DFT results

Ba3 Cl3 F6 In1 (space group P6$_3$/m)
functional: DFT-r2SCAN
pressure coefficient of the band gap dE_g/dP: 17.1 meV/GPa
computed band gap volume deformation potential: -0.82 eV
computed direct band gap deformation potential ∂E$_g$,dir/∂ln V: -0.82 eV
B: 47.8 GPa

Pt3 Rh3 V2 (space group Pm)
functional: DFT-r2SCAN
D(E$_F$): 0.83 per eV per atom

B2 Hf2 Zn1 (space group Cmmm)
functional: DFT-r2SCAN
bulk elastic modulus: 172 GPa

Ba2 Br1 Cl1 H2 O2 (space group P3m1)
functional: DFT-r2SCAN
distance between the nearest oxygen and hydrogen atoms: 0.97 Å
distance between the nearest barium and oxygen atoms: 2.66 Å
distance between the nearest hydrogen and chlorine atoms: 3.01 Å
distance between the nearest hydrogen and bromine atoms: 3.09 Å

Cr1 Fe1 Te4 (space group P2/m)
functional: DFT-HSE06
computed band gap: 0.00 eV

Bi1 Ca2 O4 (space group Pbam)
functional: DFT-r2SCAN
⟨V$_{Bader}$⟩(Ca): 12.1 Å³
⟨V$_{Bader}$⟩(Bi): 15.4 Å³
⟨V$_{Bader}$⟩(O): 15.1 Å³

Co1 Ge1 Se1 (space group P2$_1$)
functional: DFT-r2SCAN
pressure coefficient of the band gap dE_g/dP: 2.3 meV/GPa
computed band gap volume deformation potential: -0.28 eV
computed direct band gap deformation potential ∂E$_g$,dir/∂ln V: -0.60 eV
B: 123 GPa

Au8 Sn2 Zn1 (space group C2/m), 119Sn Mössbauer spectrum
functional: DFT-r2SCAN
Sn isomer shift δ (vs. CaSnO$_3$ or SnO$_2$): 2.43 mm/s
Mössbauer quadrupole splitting of tin: -0.43 mm/s
EFG V$_{zz}$ (Sn): 4.67 ×10²¹ V/m²
tin electric field gradient (EFG) asymmetry parameter: 0.87

titanium(III) oxyfluoride (space group Pmmn)
functional: r2SCAN+U+rVV10
total magnetic moment per atom: 0.00 Bohr magnetons per atom

Cl8 Eu1 Pb3 (space group R$\bar{3}$m)
functional: r2SCAN+rVV10
formation enthalpy: -1.71 eV/atom

C$_5$H$_{10}$N$_2$O$_7$P$_2$ (space group P$\bar{1}$)
functional: r2SCAN+rVV10
distance to the convex hull: 211 meV per atom
cohesive energy per atom: 4.64 eV/atom
mass density: 1.95 g/cm3

C1 Hf3 Sn1 (space group Cmcm)
functional: DFT-r2SCAN
ε$_2$^inter(0.5 eV): 43
ε$_2$^inter(0.75 eV): 29
ε$_2$^inter(1 eV): 18
ε$_2$^inter(1.25 eV): 15
ε$_2$^inter(1.5 eV): 16
ε$_2$^inter(2 eV): 16

ilmenite-type NiMnO$_3$ (space group R$\bar{3}$)
functional: r2SCAN+U shifted to the HSE06 gap
threshold energy for direct absorption of 1 per micrometer: 3.40 eV
computed absorption edge offset above E$_g$: 0.18 eV
threshold energy for direct absorption of 10 per micrometer: 3.47 eV
α at 589 nm (direct transitions only): 0.00 per μm
photovoltaic efficiency limit of a 0.5 μm film from direct optical transitions: 1.6 %

Al3 Ba2 F1 O6 (space group P$\bar{1}$)
functional: DFT-HSE06
computed band gap: 6.05 eV

LaGaO3 (space group P4/mbm)
functional: DFT-HSE06
computed smallest direct band-gap energy E$_g$,dir: 5.00 eV
computed SOC-corrected band gap: 4.72 eV
measured: LaGaO3 (Pnma): band gap = 4.4 eV

Ba1 Er1 F5 (space group C2/c)
functional: DFT-r2SCAN
Ba 5p orbital occupancy per atom: 5.9
band center ε_5p − E$_{VBM}$ of occupied Ba states: -8.23 eV
Er 5d orbital occupancy per atom: 1.0
band center ε_5d − E$_{VBM}$ of occupied Er states: -2.10 eV
F 2p orbital occupancy per atom: 5.7
band center ε_2p − E$_{VBM}$ of occupied F states: -1.23 eV